Computed values

Crystal & Symmetry & Case & Functional & Remark & Result & experiment \\
\hline
CdV$_2$F$_{12}$ & I$\bar{4}$2d & - & r2SCAN & - & largest on-site spin moment 0.000 Bohr magnetons & - \\
TiNbAl$_6$ & C2/m & - & PBEsol & doubtful: it includes the strain energy of another functional's geometry & formation energy from the elements -0.4 eV per atom & - \\
TaWRu3Co3 & P4mm & -1.5% biaxial strain in the (001) plane & r2SCAN & - & N(E) within ~0.2 eV of E$_F$ 0.736 states/eV per atom; E$_{strain}$ 7.926 meV/atom; half-trace of the in-plane stress tensor (compression negative) -6.776 GPa & - \\
CeTi2Ga2Sb & P4mm & at 2 GPa & PBE & - & cell parameter a 4.054 Å; unit-cell parameter c 7.664 Å; ρ 6.554 g/cm³; mean distance to the closest neighbouring atom 2.765 Å; smallest first-neighbour distance of antimony 2.907 Å; distance from Sb to its farthest first-shell neighbor 3.096 Å & - \\
PbMgSSe & P3m1 & - & GLLB-SC & - & calculated direct band gap 0.907 eV & - \\
In2Pb & Fd-3m & - & PBE & - & V/N 29 Å3/atom & - \\
LuGaO$_3$ & P6$_3$/mmc & uniaxial [1$\bar{1}$00] strain of -3.6% & MACE-MPA-0+D3(BJ) (machine-learned potential) & - & V/N 12 Å3/atom & - \\
TiTaWSi$_6$ & P2 & - & SevenNet-l3i5 (machine-learned potential) & - & G$_{VRH}$ 63.64 GPa; Hill Young's modulus E$_H$ 170.5 GPa; ν$_H$ 0.340; longitudinal wave speed c$_L$ in a polycrystal 5.878 km s⁻¹; transverse elastic wave velocity in the polycrystal 2.896 km s⁻¹; Debye temperature derived from elastic moduli 400.4 K & - \\
ordered Cd$_{0.25}$Zn$_{0.75}$S$_{0.625}$Se$_{0.375}$ & P3m1 & - & mBJ & - & calculated direct band gap 2.251 eV & - \\
Al$_5$InN$_6$ & P31m & - & r2SCAN & - & static dielectric constant κ 9 & - \\
ordered Sc$_{0.75}$In$_{0.25}$N & R$\bar{3}$m & - & r2SCAN & - & V/N 12 Å3/atom & - \\
SiO$_2$ & P6$_2$22 & - & rigid-ion Morse (force field) & without LO-TO splitting & highest phonon wavenumber at q = 0 (without LO–TO splitting) 1077 cm⁻¹ & SiO2 (rutile (stishovite), P42/mnm): highest zone-centre phonon 967 cm⁻¹ (Raman scattering) \\